Computed values

| Crystal | Symmetry | Case | Method | Volume [Å³/atom] | expt. |
|---|---|---|---|---|---|
| chalcopyrite ZnGeAs2 | I-42d, no. 122 | +2.4% biaxial strain in the (001) plane | PET-OMAD-S (machine-learned potential) | 23.0 | unstrained ZnGeAs2 (I-42d): volume = 22.40 Å³/atom (diffraction) |
| In3BP3As | Cm | - | r2SCAN | 22.3 | - |
| Ti4SbN2S | P-6m2, no. 187 | - | HSE06 | 13.1 | - |
| MgCd2WO6 | R3 | at 5 GPa | r2SCAN | 11.2 | - |
| Ta3Pd | Pm-3n, no. 223 | - | HSE06 | 17.2 | - |
| Ag2P | Fm-3m | - | r2SCAN | 18.5 | - |
| Ti2Ag | I4/mmm | - | r2SCAN+SOC | 17.1 | - |
| SrMgZn2F8 | Cmmm, no. 65 | +2.4% biaxial strain in the (001) plane | PET-MAD-S 1.6 (machine-learned potential) | 13.4 | - |